Within GGA-PBEsol, Cu3Sn (Pm-3m, No. 221) is found to have an electronic density of states near the Fermi level (within about 0.2 eV) of 0.282 states/eV per atom, an average Fermi velocity of 10.91 10⁵ m/s, an isotropic shear modulus μ (Hill approximation) of 45.68 GPa, a Hill Young's modulus E_H of 122.7 GPa, an elastic stiffness c11 of 177.0 GPa and an elastic stiffness c12 of 106.8 GPa. When Cu3Sn (Pmmn) is measured, the shear modulus is 41.69 GPa (293 K, from Young's modulus and Poisson's ratio measured in compression). When Cu3Sn (ε, orthorhombic, Cmcm) is measured, the Young's modulus is 133.49 GPa.
Within GGA-PBEsol, AgCuAl (F-43m, No. 216) is found to have an electronic density of states near the Fermi level (within about 0.2 eV) of 0.387 states/eV per atom, an average Fermi velocity of 11.41 10⁵ m/s, an isotropic shear modulus μ (Hill approximation) of 8.88 GPa, a Hill Young's modulus E_H of 25.88 GPa, an elastic stiffness c11 of 115.4 GPa and an elastic stiffness c12 of 92.58 GPa.